1. BaCu2O2 in I4_1/amd: hybrid DFT (HSE06) calculated minimum direct energy gap 2.60 eV
2. LaNCl in C2/m: r2SCAN+rVV10 magnetization M 0.00 μB/atom
3. SrCdSiS4 in Ama2: a hybrid's calculation of manganese's light (HSE06 ΔSCF on r2SCAN+U's structure, scaled to measurement) Eem(Mn²⁺) 1.92 eV
4. Cu2CdI4 in I-42m, (101) slab: optB86b-vdW ionization potential 5.38 eV
5. ScZrP2 in R-3m: DFT (r2SCAN) ΔEf -1.63 eV per atom
6. HfSnBr6 in R-3, neutral Br monovacancy: r2SCAN+rVV10 vacancy-induced change in total magnetic moment 0.00 μB
7. GaAs with 1×10¹³ cm⁻³ Mg at +0.44% strain: VASP (r2SCAN) impurity binding energy 20.5 meV, RMS radius 4.59 nm, dopant freeze-out temperature 28.0 K
8. ThRu2B2 in Fddd: DFT (r2SCAN) crystal density 10.19 g/cm3, energy above the convex hull of competing phases -51 meV/atom, atomization energy per atom 6.82 eV per atom, DOS at the Fermi level 0.28 per eV per atom
9. B19 Mg0.5Cd0.5: DFT (PBE) ΔEf -0.11 eV per atom; vs measured: formation enthalpy -16.7 kJ/mol for MgCd (298 K)
10. Ga-doped SiGe (10% Ge, [Ga] = 10^20.22 cm⁻³) grown at 900 °C: VASP (PBEsol with hybrid band edges) decimal logarithm of the hole number density per cubic centimetre 20.22, log10 dopant solubility [cm^-3] 19.64, chemical potential excess over saturation 0.289 eV
11. pre-perovskite lead titanate in I4/m, Al atom occupying a Ti lattice site: DFT (r2SCAN) Huang–Rhys parameter S of the defect center 26.8, spectral width of the emission at room temperature 0.61 eV
12. Ga2AsSb: VASP (HSE06, coarse mesh) radiative recombination coefficient B 0.743 10⁻¹⁰ cm³/s, direct electron Auger coefficient Cn (log10) -30.32 cm⁶/s, min(ΔEΓX, ΔEΓL) 0.142 eV